r²SCAN predicts that a neutral C interstitial in ordered Zr₀.₅Ti₀.₅H in Pmmm (32-atom supercell, elemental reference states) has a ΔEf of -0.57 eV.
LDA predicts that LaCo2Ge in R-3m has an atomic volume of 16.8 Å³/atom.
r²SCAN predicts that C₃NbTa₃ in R3m has a density of states within about 0.4 eV of the Fermi energy of 0.287 states/eV per atom.
GGA-PBE gives a Mo-on-W substitution in a sheet of tungsten(IV) sulfide (1 in every 12 substituted) an energy of substitution of -0.20 eV.
GGA-PBEsol predicts that C₂SiTi in P3m1 has a theoretical largest eigenvalue gap in the neighborhood of the Fermi level of 0.799 eV and a theoretical energy gap between occupied and unoccupied states of 0.799 eV.
GGA-PBEsol predicts that the BiSbSeTe₂(010) surface in Cm (d_slab = 4.2 Å) has an average nearest-neighbour interatomic distance of 2.712 Å, a film thickness t from the outermost nuclear positions of 4.191 Å and a minimum atomic pair distance r_min of 2.609 Å.
GFN1-xTB (tight binding) predicts that ordered Sn₀.₂₅Si₀.₇₅ in Cm has an atomic volume of 24.1 Å³/atom.
LDA gives a sheet of 2H-TaS2 in P63/mmc (1 layer) a cleavage energy Ecl of 0.23 J m-2.
GGA-PBEsol gives stannite-type Cu₂FeGeS₄ an a-axis lattice constant of 5.257 Å and a c lattice constant of 10.41 Å. Measurements on it find a = 5.336, c = 10.522 Å (polycrystal).
HSEsol predicts that a (100)-oriented film of protactinium diantimonide (roughly 9 angstroms thick) (remark: doubtful: this k-mesh is coarse for a metal) has an ionization energy of 4.48 eV.
PBE+D3(BJ) predicts that the rock-salt muriate of potash(001) surface in Fm3̄m (d_slab = 6.2 Å) has a theoretical Eg^dir of 4.986 eV. Experiment gives bulk KCl (Fm-3m) a band gap of 8.4 eV (direct).
GGA-PBE predicts that the BeFeNiSi(110) surface in F4̄3m (d_slab = 3.8 Å) (remark: doubtful) has a work function of 4.82 eV.
GGA-PBEsol gives CsKMg2F6 in Fm-3m a harmonic mean of the directional hole effective masses of 1.134 m_0, a polycrystalline shear modulus in the Voigt-Reuss-Hill approximation of 44.21 GPa, an E_VRH of 110.2 GPa, a maximum zone-centre vibrational frequency of the computational cell of 434.7 cm^-1, an alloy formation enthalpy from the Pm3̄m parent compounds KMgF₃ and CsMgF₃ of 13.75 meV atom⁻¹ and a VRH Poisson's ratio of 0.247.
PET-OMat-S (machine-learned potential) predicts that neutral antisite Se on the Pt sublattice in PtS₂Se₂Zr in P3m1 (24-atom supercell, elemental reference states) (remark: doubtful: it includes the strain energy of another functional's geometry) has a ΔEf of 2.03 eV.
GGA-PBEsol gives the Ba₂CuO₃(001) surface in Immm (d_slab = 19.4 Å) a surface formation energy of 0.43 J m-2.
PET-OMAD-S (machine-learned potential) predicts that the (110) surface of CuSe2 in Pa-3 (6.6 Å film) has a surface formation energy of 0.49 J m-2.
GGA-PBEsol predicts that the ordered AlP₀.₄As₀.₆(100) surface in I4̄m2 (d_slab = 5.9 Å) has an ionization energy of 5.44 eV.
r²SCAN gives a neutral Al self-interstitial in wurtzite aluminium nitride in P6₃mc (supercell of 36 atoms) (remark: doubtful) a net spin magnetization integrated over the cell of 0.999 μB.
GGA-PBEsol predicts that CdGeS₂ in Pm (remark: doubtful) has a density of states within about 0.4 eV of the Fermi energy of 0.092 states/eV per atom.
GGA-PBEsol predicts that the (110) surface of AgCuAl2 in P4mm (5.9 Å film) has an average nearest-neighbour interatomic distance of 2.631 Å, a film thickness t from the outermost nuclear positions of 4.342 Å and a minimum atomic pair distance r_min of 2.444 Å.
GGA-PBE predicts that BaI2 in Pnma (remark: doubtful: it includes the strain energy of another functional's geometry) has a formation energy per atom of -1.90 eV per atom. In the lab, BaI2 (Pnma) shows a formation enthalpy of -602 kJ/mol (298 K).
MACE-MPA-0 (machine-learned potential) gives Lu3AlO6 in Cm an atomic volume of 13.5 Å³/atom.
HSE06@PBE predicts that the rock-salt strontium monoxide(001) surface in Fm3̄m (d_slab = 13.0 Å) has an E_vac − E_CBM of 1.04 eV. As measured, SrO (Fm-3m) has an electron affinity of 1 eV.
GGA-PBE predicts that the (100) surface of BaPb in Cmcm (7.9 Å film) has a density of states within about 0.2 eV of the Fermi energy of 0.927 states/eV per atom.
MACE-MPA-0 (machine-learned potential) gives AuNb₃ in Fm3̄m an atomic volume of 18.1 Å³/atom. Experiment gives AuNb3 (Pm-3n) a volume of 17.56 Å³/atom (diffraction).
HSE06@PBE gives the hafnium(IV) oxide(100) surface in P4₂/nmc (d_slab = 8.9 Å) an ionization energy of 6.25 eV.
GGA-PBE predicts that the CoFe₃(010) surface in Cmmm (d_slab = 7.9 Å) has a density of states within about 0.2 eV of the Fermi energy of 0.965 states/eV per atom, a DOS spin polarization near EF of -32.74 % and a largest local spin magnetic moment μ_spin of 2.635 μB.
GGA-PBEsol gives N₅Sc₄Y in Immm an a-axis lattice constant of 3.215 Å, a lattice parameter b of 4.569 Å, a c lattice constant of 16.11 Å, a ρ of 4.754 g/cm³, an average nearest-neighbour interatomic distance of 2.238 Å and an average distance between Sc and its 6 nearest neighbours of 2.266 Å.
HSE06@PBE gives zinc-blende Si₀.₅Ge₀.₅ a theoretical E_gap of 1.14 eV. Measurements on Si0.5Ge0.5 (alloy, amorphous) find an optical gap of 1.43 eV (film, hydrogenated a-Si,Ge:H, about 50 at.% Ge, magnetron sputtered, Tauc plot).
GGA-PBEsol gives the BGaSb₂(112̄0) surface in R3m (d_slab = 4.0 Å) an ionization energy of 5.06 eV.
revPBE predicts that ordered Ba₀.₅Sr₀.₅O in P4/mmm has a formation energy per atom of -2.61 eV per atom.
GGA-PBEsol gives the AlAsIn₂Sb₂(112̄0) surface in P3m1 (d_slab = 4.4 Å) an average nearest-neighbour interatomic distance of 2.620 Å, a film thickness t from the outermost nuclear positions of 3.110 Å and a minimum atomic pair distance r_min of 2.593 Å.